{"formula": "CePt", "sg": "Cmcm", "xc": "PET-OMat (a learned potential that was trained on PBE), at its own relaxed structure and not DFT's", "volume per atom [A^3/atom]": 23.6, "experiment": "volume 23.78 Å³/atom (diffraction)"}